Within r2SCAN, Li4Mo3O11 in C2 is found to have a heat of formation of -2.22 eV atom⁻¹.

LiAlGeO$_{4}$ in R3 was studied in r2SCAN, where its heat of formation equals -2.51 eV atom⁻¹.

the scandium titanium iron silicide Sc$_{2}$TiFe$_{3}$Si$_{3}$ in Ima2 was studied in PBE, where its heat of formation equals -0.67 eV atom⁻¹.

the chromium tantalum tungsten oxide Cr$_{2}$TaWO$_{8}$ in P2 was studied in PBEsol, where its heat of formation equals -2.26 eV atom⁻¹.

Within PBE, Ca2CrNbO6 in P21/c is found to have a heat of formation of -2.74 eV atom⁻¹.

Within r²SCAN+U, hematophanite-type Pb$_{4}$Fe$_{3}$O$_{8}$Br is found to have a heat of formation of -1.47 eV atom⁻¹.

Within r²SCAN+U, the iron molybdenum fluoride FeMoF$_{6}$ in P4/m is found to have a heat of formation of -2.69 eV atom⁻¹.

strontium hafnium oxide in Im$\bar{3}$ was studied in r2SCAN, where its heat of formation equals -3.64 eV atom⁻¹. Experimentally, SrHfO3 (Pnma) has a formation enthalpy of -1784 kJ/mol (298 K, Kubaschewski's thermochemical tables).

CoIr$_{2}$Pd$_{2}$ intermetallic in R$\bar{3}$m was studied in r2SCAN, where its heat of formation equals 0.03 eV atom⁻¹.

the thallium gold selenide TlAu$_{3}$Se$_{2}$ in P$\bar{3}$m1 was studied in r²SCAN+rVV10, where its heat of formation equals -0.11 eV atom⁻¹.

Within r2SCAN, the radium lanthanum protactinium oxide Ra$_{2}$LaPaO$_{6}$ in P2$_{1}$/c is found to have a heat of formation of -3.51 eV atom⁻¹.

Within r²SCAN+rVV10, the potassium cadmium bromide K$_{4}$CdBr$_{6}$ in Im$\bar{3}$m is found to have a heat of formation of -1.68 eV atom⁻¹.

GaTcI$_{4}$Cl$_{3}$ in P2$_{1}$/m was studied in r²SCAN+rVV10, where its heat of formation equals -0.68 eV atom⁻¹.

the silver antimonide Ag$_{3}$Sb in Cmcm was studied in r2SCAN, where its heat of formation equals 0.06 eV atom⁻¹. Measurements on Ag3Sb (Pmm2) find a formation enthalpy of -0.5199 kJ/mol, or -0.001347 eV/atom (powder, EMF).

Within PBE, the calcium ruthenium fluoride CaRuF$_{5}$ in C2/c is found to have a heat of formation of -2.56 eV atom⁻¹.

LiOH·2H2O in P1 was studied in r²SCAN+D4, where its heat of formation equals -1.25 eV atom⁻¹.